First-principles data

Task: estimate the HSE06 result for ZnP2 [Pna21] (remark: without LO-TO splitting).
Answer: highest phonon wavenumber at q = 0 (without LO–TO splitting) 488 cm-1

Q: What does LDA give for CGe3Si6 [Imm2] (remark: without LO-TO splitting)?
A: The highest phonon wavenumber at q = 0 (without LO–TO splitting) is 543 cm-1.

Q: What does r²SCAN give for ordered SrS0.5Te0.5 [R-3m] (remark: without LO-TO splitting)?
A: The highest phonon wavenumber at q = 0 (without LO–TO splitting) is 191 cm-1.

Task: estimate the PBEsol result for Cd6SeS3Te2 [C2] (remark: without LO-TO splitting).
Answer: highest phonon wavenumber at q = 0 (without LO–TO splitting) 266 cm-1

Task: estimate the r²SCAN result for InAl3SbAs3 [Pm] (remark: without LO-TO splitting).
Answer: highest phonon wavenumber at q = 0 (without LO–TO splitting) 354 cm-1

Task: estimate the PET-OMat-S (machine-learned potential) result for ordered In0.6Al0.4P [I-4m2] (remark: without LO-TO splitting).
Answer: highest phonon wavenumber at q = 0 (without LO–TO splitting) 418 cm-1

Q: What does GFN1-xTB (tight binding) give for Ge3Si2C [P3m1] (+1% biaxial (10-10) strain at constant perpendicular cell length) (remark: without LO-TO splitting)?
A: The highest phonon wavenumber at q = 0 (without LO–TO splitting) is 692 cm-1.

Q: What does r²SCAN give for Zn4AsPN6 [Cm] ((010) in-plane biaxial strain of +2%) (remark: without LO-TO splitting)?
A: The highest phonon wavenumber at q = 0 (without LO–TO splitting) is 928 cm-1.

Task: estimate the HSE06 result for RuCuZn2 [P4/mmm] (remark: without LO-TO splitting).
Answer: highest phonon wavenumber at q = 0 (without LO–TO splitting) 256 cm-1

Q: What does HSE06 give for Ba2SnO4 [Pbam] (using the Ba2PtO4 cell parameters) (remark: without LO-TO splitting)?
A: The highest phonon wavenumber at q = 0 (without LO–TO splitting) is 610 cm-1.

Q: What does PET-OMAD-S+D3(BJ) (machine-learned potential) give for HP1-SiS2 (remark: without LO-TO splitting)?
A: The highest phonon wavenumber at q = 0 (without LO–TO splitting) is 595 cm-1.
As measured, SiS2 (bulk chain structure of edge-sharing tetrahedra, Ibam) has a highest zone-centre phonon of 630 cm⁻¹ (Raman).

Task: estimate the r²SCAN result for In2GaAs2P [Cm] (remark: without LO-TO splitting).
Answer: highest phonon wavenumber at q = 0 (without LO–TO splitting) 343 cm-1

Task: estimate the HSE06 result for CaHfGa [P4/nmm] (remark: without LO-TO splitting).
Answer: highest phonon wavenumber at q = 0 (without LO–TO splitting) 190 cm-1

Task: estimate the r²SCAN result for YInGa2N4 [I-4] (-3.6% biaxial (001) strain at constant perpendicular cell length) (remark: without LO-TO splitting).
Answer: highest phonon wavenumber at q = 0 (without LO–TO splitting) 712 cm-1

Task: estimate the r²SCAN result for Ba2P2O7 [C2/m] (remark: without LO-TO splitting).
Answer: highest phonon wavenumber at q = 0 (without LO–TO splitting) 1089 cm-1

Task: estimate the PBEsol result for InAu2Bi [Pmmn] (remark: without LO-TO splitting).
Answer: highest phonon wavenumber at q = 0 (without LO–TO splitting) 172 cm-1

Task: estimate the Stillinger-Weber (force field) result for cinnabar CdTe [P3121] (+2.4% biaxial (10-10) strain at constant perpendicular cell length) (remark: without LO-TO splitting).
Answer: highest phonon wavenumber at q = 0 (without LO–TO splitting) 137 cm-1
Experiment gives unstrained CdTe (F-43m) a highest zone-centre phonon of 141 cm⁻¹ (Raman scattering).

Q: What does PBEsol give for NaAgGa2S2Te2 [C2] (remark: without LO-TO splitting)?
A: The highest phonon wavenumber at q = 0 (without LO–TO splitting) is 338 cm-1.

Task: estimate the HSE06 result for YZr2N3 [I4/mmm] (remark: without LO-TO splitting).
Answer: highest phonon wavenumber at q = 0 (without LO–TO splitting) 518 cm-1

Task: estimate the MACE-MPA-0 (machine-learned potential) result for Ti2GaO [R3m] (remark: without LO-TO splitting).
Answer: highest phonon wavenumber at q = 0 (without LO–TO splitting) 396 cm-1

Task: estimate the rVV10 result for SnPtS2Se2 [C2/m] (remark: without LO-TO splitting).
Answer: highest phonon wavenumber at q = 0 (without LO–TO splitting) 297 cm-1

Q: What does HSE06 give for Mg2SnO4 [Imma] (remark: without LO-TO splitting)?
A: The highest phonon wavenumber at q = 0 (without LO–TO splitting) is 752 cm-1.

Task: estimate the rVV10 result for BiSbSTe2 [Cm] (under uniaxial strain of +2% in the [010] direction) (remark: without LO-TO splitting).
Answer: highest phonon wavenumber at q = 0 (without LO–TO splitting) 197 cm-1

Q: What does HSE06 give for CrGe [P213] ((001) in-plane biaxial strain of +1.5%) (remark: doubtful; without LO-TO splitting)?
A: The highest phonon wavenumber at q = 0 (without LO–TO splitting) is 229 cm-1.

Task: estimate the PBEsol result for MgCdTeS [Pm] (+1.8% [001]/[010] shear strain) (remark: without LO-TO splitting).
Answer: highest phonon wavenumber at q = 0 (without LO–TO splitting) 336 cm-1

Task: estimate the PBEsol+D3(BJ)+SOC result for SrAc2S2H4 [I4/mmm] (remark: without LO-TO splitting).
Answer: highest phonon wavenumber at q = 0 (without LO–TO splitting) 1070 cm-1

Q: What does MACE-MPA-0 (machine-learned potential) give for YAlO3 [P3m1] (remark: without LO-TO splitting)?
A: The highest phonon wavenumber at q = 0 (without LO–TO splitting) is 746 cm-1.

Q: What does SevenNet-0 (machine-learned potential) give for Ga2Al3PN4 [R3m] (remark: without LO-TO splitting)?
A: The highest phonon wavenumber at q = 0 (without LO–TO splitting) is 729 cm-1.

Q: What does r²SCAN give for CsKNa2Te2 [P4mm] (+2.4% biaxial strain in the (110) plane, other dimensions held) (remark: without LO-TO splitting)?
A: The highest phonon wavenumber at q = 0 (without LO–TO splitting) is 171 cm-1.

Task: estimate the HSE06 result for Y2GeS [R-3m] (remark: without LO-TO splitting).
Answer: highest phonon wavenumber at q = 0 (without LO–TO splitting) 241 cm-1

Task: estimate the LDA result for α-GaN (+6.75% [1-100]/[11-20] shear strain) (remark: without LO-TO splitting).
Answer: highest phonon wavenumber at q = 0 (without LO–TO splitting) 697 cm-1
In the lab, unstrained GaN (P63mc) shows a highest zone-centre phonon of 692 cm⁻¹ (300 K, inelastic x-ray scattering).

Task: estimate the PBEsol result for GaAlNP [P3m1] (at 4.5 GPa) (remark: without LO-TO splitting).
Answer: highest phonon wavenumber at q = 0 (without LO–TO splitting) 687 cm-1